Computed values

CuZn3(0001) surface [P63/mmc, No. 194], 4.3 Å film
functional: PBE
density of states within about 0.2 eV of the Fermi level: 0.440 states/eV per atom

Li3AlGa2S6 [C2, No. 5], 2D form, 2 layers
functional: PBE+D3
remark: doubtful: it includes the strain energy of another functional's geometry
cleavage energy: 0.33 J/m2

HfTi2N3 [P2/m, No. 10], C-on-N substitution (site 4 of 4), 1 in 12
functional: PBE
substitution energy: 1.33 eV

CoNiSi2, thin film exposing the (010) face, about 12 Å thick (on the ordered crystal's own axes), with Ir for the outermost Co
functional: PBEsol
mean distance to the nearest neighbour: 2.268 Å
height between the outermost atoms: 10.86 Å
distance from a replaced site to the nearest atom of the rest of the film: 2.267 Å

InGa3Se4 [P21/m, No. 11]
functional: r²SCAN+D4
volume: 25.9 Å³/atom

S [P3221, No. 154]
functional: LDA
mean electron effective mass: 0.92 m_e

TaNb3P4 [C2]
functional: r2SCAN
formation energy: -1.08 eV/atom

Ga3P2As [Imm2], (010) surface, 11.8 Å film
functional: RPBE
remark: doubtful: it includes the strain energy of another functional's geometry
surface energy: 0.62 J/m2

Sn3S4Se2 [Cm]
functional: PET-OMAD-S+D3(BJ) (machine-learned potential)
bulk modulus: 43 GPa

BiSb7S6Se6, 2D form
functional: LDA
remark: doubtful
ionization energy: 5.57 eV

B4SbP3 [P-43m, No. 215]
functional: LDA
volume: 12.7 Å³/atom

WMoS2Se2 [Pm, No. 6], 2D form, 2 layers
functional: r²SCAN+D3(BJ)
cleavage energy: 0.50 J/m2

rutile VO2 [P42/mnm, No. 136]
functional: MACE-MPA-0 (machine-learned potential)
volume: 10.3 Å³/atom
measured: volume 9.77 Å³/atom (diffraction)

ZrTiS3Se [P3m1], Hf substituting for Zr, 1 in 4
functional: rev-vdW-DF2
substitution energy: -0.08 eV

TiO2-II [Pbcn]
functional: PBE
lattice constant a: 4.583 Å
lattice constant b: 5.575 Å
lattice constant c: 4.931 Å
density: 4.211 g/cm³
mean distance to the nearest neighbour: 1.880 Å
shortest distance between two atoms: 1.880 Å
measured: a = 4.531, b = 5.501, c = 4.906 Å (powder, on the paper's own axes), density 4.37 g/cm³ (srilankite)

A-type Gd2O3
functional: SevenNet-0+D3(BJ) (machine-learned potential)
formation energy: -3.57 eV/atom
measured: Gd2O3 (body-centred cubic, Ia-3): formation enthalpy -433.9 kcal/mol (298.15 K)